Computed values

In2GaSb3 in P3m1 by PBEsol → atomic volume 33 A^3/atom
LaPd3B in Pm-3m, at 4 GPa by PBE → atomic volume 17 A^3/atom [experiment: LaPd3B (Pm-3m) at ambient pressure: volume 15.13 Å³/atom (diffraction)]
Pb5C3Ge2 in P3m1 by PBEsol → atomic volume 23 A^3/atom
ZrRh in Pm-3m by SCAN → atomic volume 17 A^3/atom [experiment: volume 17.24 Å³/atom (diffraction)]
RhCoCuNi intermetallic in Cm by PBE → atomic volume 12 A^3/atom
YSc4GaN6 (yttrium scandium gallium nitride) in P4mm, under 3 GPa pressure by PBEsol → atomic volume 11 A^3/atom
cubic strontium zirconate by PET-OMat-S+D3(BJ) (machine-learned potential) → atomic volume 14 A^3/atom [experiment: SrZrO3 (Pnma): volume 13.79 Å³/atom (diffraction)]
B3N2As in Imm2 by GFN1-xTB (tight binding) → atomic volume 8 A^3/atom
Al2TaNbO8 in Cm, -1.5% uniaxial strain along [010] by PBEsol → atomic volume 12 A^3/atom
HfTi5N6 (hafnium titanium nitride) in P2/m, ε_biax = -1.2% in the (001) plane by PET-OMat-S (machine-learned potential) → atomic volume 10 A^3/atom
Li16Ta2N8O in R-3, ε_biax = +0.75% in the (0001) plane by MACE-MPA-0 (machine-learned potential) → atomic volume 10 A^3/atom
rutile tin dioxide in P4_2/mnm by PBE+D3 → atomic volume 13 A^3/atom [experiment: volume 11.97 Å³/atom (diffraction)]
FeSO4 in Pnma by PBE+U → atomic volume 12 A^3/atom [experiment: volume 11.81 Å³/atom (293 K, diffraction)]
Al3O4 (aluminum oxide) in Imma, under 3 GPa pressure by PBE → atomic volume 10 A^3/atom
TiWO5 in Amm2, +1.2% biaxial strain in the (001) plane by r2SCAN → atomic volume 13 A^3/atom
Ba2ZrSnO6 (barium zirconium tin oxide) in P4/mmm, under 12 GPa pressure by WC → atomic volume 13 A^3/atom
Mg4Sb2Se in P4/mmm by LDA → atomic volume 26 A^3/atom
InGaSb2 (indium gallium antimonide) in P3m1, ε_biax = -2% in the (0001) plane by PBEsol → atomic volume 30 A^3/atom
RhAuPb4 intermetallic in I422, ε_biax = +2% in the (001) plane by PET-OMat-S (machine-learned potential) → atomic volume 25 A^3/atom
Ge2Si in P3m1 by PBE → atomic volume 23 A^3/atom
Ge3Si3N8 in R-3m, -1.2% uniaxial strain along [0001] by PET-OMAD-S (machine-learned potential) → atomic volume 9 A^3/atom
SnGe2Si in Cm, R3m configuration, 75% heteroatomic pairs by LDA → atomic volume 24 A^3/atom
RuMoCN in P6_3mc by PBEsol → atomic volume 10 A^3/atom
ThZr2O6 (thorium zirconium oxide) in C2/m by r2SCAN → atomic volume 15 A^3/atom
Ir2Cu in I4/mcm, +1% biaxial strain in the (001) plane by PET-OMAD-S (machine-learned potential) → atomic volume 14 A^3/atom
titanium aluminide (TiAl) in P-6m2 by MEAM (force field) → atomic volume 17 A^3/atom
TiTaAl6 intermetallic in P4/mmm, ε_biax = -1% in the (001) plane by PET-MAD-S 1.6 (machine-learned potential) → atomic volume 15 A^3/atom
CuAl4 intermetallic in Ccce, under 5 GPa pressure by PBEsol → atomic volume 16 A^3/atom
InGa3 intermetallic in P6_3/mmc by PET-OMAD-S (machine-learned potential) → atomic volume 20 A^3/atom
TaNbNi6 intermetallic in Pmm2, ε_biax = -0.75% in the (100) plane by PBE → atomic volume 12 A^3/atom
tantalum pentoxide (Ta2O5) in Cmmm, ε_biax = +1% in the (100) plane by PBE → atomic volume 14 A^3/atom [experiment: unstrained Ta2O5 (Pmmm): volume 12.73 Å³/atom (diffraction)]
Nb2N in P-3m1 by PBEsol → atomic volume 13 A^3/atom